First-principles data

ZnFeGa4O8 (F-43m) (9 GPa) was studied in DFT-PBEsol, where its calculated band gap equals 0.00 eV. Ti3BC2 (I4/mmm) (16 GPa) was studied in DFT-PBE, where its volume equals 10.0 Å³/atom. AuFeHf2F11 (C2/m) was studied in PBE+U, where its largest spin moment on one atom equals 3.800 μB. Within DFT-PBEsol, TiSiC2 (P3m1) (-1% uniaxial strain along [0001]) is found to have an energy relative to the unstrained cell of 0.414 meV/atom and a uniaxial stress, positive in tension of -1.077 GPa. Within DFT-PBE, L12 NbRh3 (remark: doubtful: it includes the strain energy of another functional's geometry) is found to have a formation energy of -0.52 eV/atom. Within SevenNet-0 (machine-learned potential), Au2O3F (R-3m) is found to have a volume of 15.5 Å³/atom. Within DFT-PBEsol, EuPtGe3 (I4mm) is found to have a formation energy of -0.72 eV/atom. Cd2ZnS2Se (Imm2) (under biaxial strain of -1.6% in the (010) plane) was studied in DFT-PBE, where its lowest optical phonon at the zone centre (negative if imaginary) equals 46.37 cm⁻¹. Within DFT-PBE, A15 Nb3Si (Pm-3n) (4 GPa) is found to have a calculated band gap of 0.00 eV. In the lab, Nb3Si (Pm-3n) at ambient pressure shows a band gap of 0 eV (a metal, no gap). Within DFT-r2SCAN, PdNiSi (F-43m) is found to have a density of states at the Fermi level of 0.550 states/eV per atom and a mean Fermi velocity of 7.369 10⁵ m/s. Mg4SnSiO8 (P3m1) was studied in DFT-PBEsol, where its volume equals 11.3 Å³/atom. Within PET-OMat-S (machine-learned potential), In3PSb2 (P3m1) (remark: without LO-TO splitting) is found to have a highest zone-center phonon of 278 cm-1. Within DFT (LDA), Si2GeO6 (C222) (+2% biaxial (001) strain at constant perpendicular cell length) is found to have a mean in-plane stress, positive in tension of 4.826 GPa. ZrSnSe4 (Imma) (under biaxial strain of -1% in the (100) plane) was studied in MACE-MPA-0 (machine-learned potential), where its volume equals 27.8 Å³/atom. La2PN (P4/mmm) was studied in PET-OMat-S (machine-learned potential), where its bulk modulus equals 94 GPa. Within revPBE, TiGeSi (F222) is found to have a volume of 15.5 Å³/atom.